Calculated properties

We ran r2SCAN meta-GGA on NaPd2O4 (#166) (remark: the magnetic order is undecided) and found that its largest local moment is 0.31 Bohr magnetons, its magnetisation μ_0M is 0.15 T, its absolute value of the spin polarization at E_F is 99 % and its energy by which FM order is favored over the best competing order is 2 meV per magnetic atom.
We ran HSE06 hybrid DFT on GaS (#12) and found that its calculated band gap is 2.75 eV. Experimentally, GaS (P63/mmc) has a band gap of 2.5 eV.
We ran r2SCAN linear response on rhombohedral Y2Fe17 (R-3m) (transition: Curie) and found that its Curie-Weiss temperature from linear response is 2082 K, its magnon band width W_mag (linear-response method) is 656 meV and its spin stiffness D from linear-response theory is 396 meV Å².
When Fe2OF4 (I222) is calculated with r2SCAN+U, the formation energy per atom is -2.30 eV/atom.
When BaLaFe3O7 (#35) is calculated with r2SCAN+U, the energy gain of the lowest magnetic state found (collinear or noncollinear) over the trial's own order is 12.1 meV per magnetic atom, the energy lowering due to spin noncollinearity with the structure frozen is 10.4 meV per magnetic atom, the relative spin angle θ for the closest neighbors that are not collinear is 127 deg, the noncollinear stabilization energy relative to the most stable collinear configuration is 9.6 meV per magnetic atom, the noncoplanar energy gain ΔE vs. the lowest collinear or coplanar spin arrangement is 0.0 meV per magnetic atom and the energy gain of the most stable spin configuration, collinear or otherwise, over ferromagnetic alignment is 186 meV per magnetic atom.
When Cs2AuCl (#123) is calculated with r2SCAN+rVV10, the density ρ is 5.82 g/cm3, the signed distance to the hull of all other phases (positive above) is 8 meV per atom and the cohesive energy (E_coh) is 2.99 eV/atom.
We ran DFT (PBE) on LaBiMn2O6 (#146) and found that its magnetic moment is 0.80 μB/atom.
We ran r2SCANh on Mg3ZnSe4 (P-43m) and found that its mean atomic volume is 25.3 A^3/atom.
When IrSbP (#18) is calculated with r2SCAN meta-GGA, the formation energy per atom is -0.58 eV/atom.
We ran r2SCAN+D4 on SbAsF8 (#1) and found that its mean atomic volume is 16.0 A^3/atom. Experimentally, SbAsF8 (P21/m) has a volume of 15.48 Å³/atom (diffraction).
We ran r2SCAN+rVV10 on Cs3PtH (Pm-3m) and found that its density ρ is 5.82 g/cm3, its signed distance to the hull of all other phases (positive above) is 142 meV per atom and its cohesive energy (E_coh) is 2.25 eV/atom.
When Re4Ir5Zn (P-6m2) is calculated with DFT (PBE), the bulk elastic modulus is 318 GPa.
When LaOs2Al2C (#123) is calculated with r2SCAN meta-GGA, the density ρ is 9.86 g/cm3, the cohesive energy (E_coh) is 6.17 eV/atom and the total DOS at the Fermi energy is 0.66 per eV per atom.
When La2Zn15Ga2 (#166) is calculated with r2SCAN meta-GGA, the density ρ is 7.43 g/cm3, the signed distance to the hull of all other phases (positive above) is 41 meV per atom, the cohesive energy (E_coh) is 2.17 eV/atom and the total DOS at the Fermi energy is 0.21 per eV per atom.
When NiFe(PO4)F (#15) is calculated with PBE+U, the altermagnetic (AM) stabilisation energy ΔE = min(E_non-AM) − min(E_AM) is 7.0 meV per magnetic atom, the mean altermagnetic spin-splitting energy ⟨ΔE⟩ is 0.046 eV and the maximal altermagnetic spin-splitting energy is 0.16 eV.
When BaCuSi2O6 (#69) is calculated with r2SCAN meta-GGA, the magnetic moment is 0.00 μB/atom.